Benchmark for Ca3AlSb3 (Pnma)

Shear modulus
- calculated, r²SCAN: 27 GPa
- calculated, r²SCAN+rVV10: 28 GPa
- measured: 24.6 GPa (speed of sound)

Transverse speed of sound
- calculated, r²SCAN+rVV10: 2.58 km/s
- measured: 2.44 km/s (polycrystal, 300 K, ultrasonic)

Band gap
- calculated, r²SCAN: 0.63 eV
- calculated, r²SCAN+rVV10: 0.57 eV
- calculated, G0W0 with spin-orbit coupling: 0.93 eV
- calculated, HSE06: 0.76 eV
- measured: 0.65 eV